- TlCaSeCl [R3m], on the lattice of CaTlSeBr: rVV10 (remark: without LO-TO splitting) top zone-centre optical mode 207 cm⁻¹
- In2Tl3Cl2Br3 [Cm]: DFT (PBEsol) θD from the mean sound velocity 112.6 K
- InSr3O [Pm-3m]: DFT (PBEsol) min. optical phonon freq. at Γ (imag. as negative) 81.95 cm⁻¹
- Au5Sn [R32], +1.5% uniaxial strain along [0001], other dimensions held: TASK density of states within about 0.2 eV of the Fermi energy 0.252 states/eV per atom
- AlCo4Nb [F-43m], +1.5% uniaxial strain along [001], other dimensions held: DFT (r2SCAN) mean nearest-neighbor separation 2.443 angstrom, shortest Co nearest-neighbour distance 2.299 angstrom, longest Co bond length in the first coordination shell 2.366 angstrom
- Ti2VHfN4 [Cmmm]: DFT (r2SCAN) density of states within about 0.2 eV of the Fermi energy 0.452 states/eV per atom
- Pb5S3Se2 [R-3m], -3% uniaxial strain along [0001]: CAM-B3LYP calculated VBM–CBM gap 2.92 eV
- HfS3 [P2_1/m], +3% uniaxial strain along [010]: TASK calculated VBM–CBM gap 2.09 eV [experiment: unstrained HfS3 (ZrSe3 type, P21/m): optical gap = 1.95 eV (diffuse reflectance spectroscopy)]
- PbMnAg2Se4 [I-42m]: DFT (PBEsol) (remark: doubtful: it relaxed to a cell whose proportions differ from the given one's by over 8%) density of states within about 0.2 eV of the Fermi energy 0.395 states/eV per atom, spin polarization near the Fermi level 74.40 %, largest atomic spin magnetic moment 3.191 Bohr magnetons
- PtHgCl6 [C2/m]: r2SCAN+D3(BJ) mean atomic volume 24.6 A^3/atom
- Cd4Mo [Im-3m]: WC density of states within about 0.2 eV of the Fermi energy 0.709 states/eV per atom, spin polarization near the Fermi level -45.20 %, largest atomic spin magnetic moment 1.714 Bohr magnetons
- MgCd4SeTe4 [R3m]: DFT (PBEsol) K0 42 GPa
- Pb2CGe [R3m]: hybrid DFT (HSE06) formation energy 1.07 eV/atom
- SrScNiAs2 [I-4m2]: SCAN+rVV10 density of states within about 0.2 eV of the Fermi energy 0.611 states/eV per atom
- Zn3Mg2S4Se [I-4m2]: PBE0 mean atomic volume 21.6 A^3/atom
- MnO [P63mc], on the lattice of CdO: DFT (r2SCAN) (remark: without LO-TO splitting) top zone-centre optical mode 397 cm⁻¹ [experiment: unstrained MnO (antiferromagnetic, rhombohedrally distorted rocksalt, Fm-3m): highest zone-centre phonon = 292 cm⁻¹ (single crystal, 5 K, far-infrared reflectivity)]
- hexagonal MgB2: DFT (PBEsol) (remark: doubtful) electrical resistivity at 300 K 5.8 μΩ-cm [experiment: resistivity = 9.6 μΩ cm (polycrystal, 300 K)]
- AuBa [P6_3/mmc]: DFT (PBEsol) formation energy -0.60 eV/atom
- Ga3InBNP4 [Cm]: DFT-LDA (remark: doubtful: it includes the strain energy of another functional's geometry) ΔE_mix vs. Cm Ga4BNP4 and Cm In4BNP4 15.42 meV/atom
- ZnNb2C [P6_3/mmc]: rVV10 density of states within about 0.2 eV of the Fermi energy 0.389 states/eV per atom
- ZnMgO2 [Cmmm]: hybrid DFT (HSE06) calculated VBM–CBM gap 3.77 eV [experiment: ZnMgO2 (alloy, P63mc): band gap = 4.5 eV (film)]
- Al2RhZr [Cmcm]: AM05 density of states within about 0.2 eV of the Fermi energy 0.607 states/eV per atom
- Pt2ZrS3Se3 [P3m1]: r2SCAN+D3(BJ) calculated VBM–CBM gap 0.35 eV
- Ta3TiN4 [P-6m2], on the lattice of TiMo3N4: hybrid DFT (HSE06) density of states within about 0.2 eV of the Fermi energy 0.293 states/eV per atom
- RhIrAl2 [Fm-3m]: PET-OMAD-S (machine-learned potential) K0 209 GPa
- Al4GaP5 [I-4], -0.5% biaxial strain in the (110) plane: TM E(ε) − E(0) 0.526 meV/atom, average in-plane stress (tensile positive) -0.821 GPa
- Al4PN2Sb [P-4m2]: DFT (r2SCAN) mean atomic volume 16.1 A^3/atom
- TaNbW6 [P4/mmm]: RPA@r2SCAN formation energy -0.07 eV/atom
- Ge3S2SeTe3 [R3]: rVV10 min. optical phonon freq. at Γ (imag. as negative) -58.17 cm⁻¹
- RbLiTa2O6 [Pmm2]: TASK (remark: doubtful) mh* (harmonic average over directions) 1.712 m_e
- Rb4SSe [P4/mmm]: PET-MAD-S 1.6+D3(BJ) (machine-learned potential) (remark: without LO-TO splitting) top zone-centre optical mode 167 cm⁻¹
- SnPb2Se3 [P-3m1]: vdW-DF-cx (remark: doubtful: the gap is so narrow that the bands may be crossed or inverted) calculated VBM–CBM gap 0.04 eV [experiment: SnPb2Se3 (alloy, Fm-3m): band gap = 0.1 eV (film, doped, 2 K, infrared Landau-level magneto-spectroscopy)]